First-principles data

PBEsol predicts that L12 LaPd3 (space group Pm-3m) has a dimensionless electron–phonon coupling λ_el-ph of 0.119 and a 300 K electron mean free path of 26.66 nm.
r²SCAN predicts that AuCu3-type YIn3 (under 2 GPa) has a dimensionless electron–phonon coupling λ_el-ph of 0.459 and a 300 K electron mean free path of 10.25 nm.
PBEsol gives NbMo (space group No. 221) (1:1 superlattice) (remark: doubtful) a dimensionless electron–phonon coupling λ_el-ph of 0.280.
r²SCAN gives B2 YCu a dimensionless electron–phonon coupling λ_el-ph of 0.413 and a 300 K electron mean free path of 6.307 nm.
r²SCAN gives niobium (under 3 GPa) a dimensionless electron–phonon coupling λ_el-ph of 1.548 and a 300 K electron mean free path of 2.495 nm. When Nb (bcc, Im-3m) at ambient pressure is measured, the electron–phonon coupling constant is 1.04 (tunnelling, proximity electron tunneling spectroscopy).
PBEsol gives TiWAl6 (space group Cmmm) (remark: doubtful) a dimensionless electron–phonon coupling λ_el-ph of 0.139 and a 300 K electron mean free path of 15.12 nm.
r²SCAN gives B2 PdCu (space group Pm-3m) a dimensionless electron–phonon coupling λ_el-ph of 0.096 and a 300 K electron mean free path of 34.95 nm.
PBEsol gives rock salt tantalum carbide (remark: doubtful) a dimensionless electron–phonon coupling λ_el-ph of 0.760. Experimentally, it has an electron–phonon coupling constant of 0.62.
r²SCAN gives platinum a dimensionless electron–phonon coupling λ_el-ph of 0.699 and a 300 K electron mean free path of 5.050 nm. Experimentally, it has an electron–phonon coupling constant of 0.6 (empirical, from tunnelling, Tc and specific heat).
r²SCAN gives rock-salt HfN (space group Fm-3m) a dimensionless electron–phonon coupling λ_el-ph of 0.970 and a 300 K electron mean free path of 4.321 nm.
PBEsol predicts that D022 NbPd3 (space group No. 139) (applied [001]–[110] shear of +3.6%) has a dimensionless electron–phonon coupling λ_el-ph of 0.234 and a 300 K electron mean free path of 12.00 nm.
PBEsol predicts that ε-dititanium nitride (uniaxial [110] strain of +2.4%) has a dimensionless electron–phonon coupling λ_el-ph of 0.352 and a 300 K electron mean free path of 5.791 nm.